1. YGa2InN4 [I-4m2]: DFT (PBEsol) (remark: doubtful: the gap is so narrow that the bands may be inverted) electron band mass 0.06 mₑ
2. SiO2 [P6222], -1.2% biaxial strain in the (0001) plane: Tersoff (force field) volume 14.2 Å^3/atom [experiment: unstrained SiO2 (P6222): volume = 13.23 Å³/atom (diffraction)]
3. thortveitite-type In2Si2O7, +2% biaxial strain in (001), no Poisson relaxation: HSE06@PBE theoretical electronic band gap 4.34 eV
4. MnCo7 [#123]: DFT (PBEsol) E_f 0.06 eV atom⁻¹